wurtzite GaP (space group P63mc), (11-20) surface, 5.7 Å film by LDA → calculated smallest direct gap 1.387 eV; vs experimental value: GaP (P63mc): band gap = 2.19 eV (nanostructure, film, 10 K, photoluminescence excitation)
scheelite-type calcium tungstate, (001) slab, thickness t = 8.6 Å by HSE06@PBE → calculated smallest direct gap 5.794 eV